## open-framework Si (Si24), (010)-plane biaxial strain: -0.5%
DFT (PBEsol) results
remark: without LO-TO splitting
highest Γ-point phonon frequency: 533 1/cm
observed: unstrained Si (Fd-3m): highest zone-centre phonon 521 cm⁻¹ (at room temperature, by Raman spectroscopy)

## CdY2SiO6 (space group R-3)
SevenNet-l3i5 (machine-learned potential) results
compression modulus: 129 GPa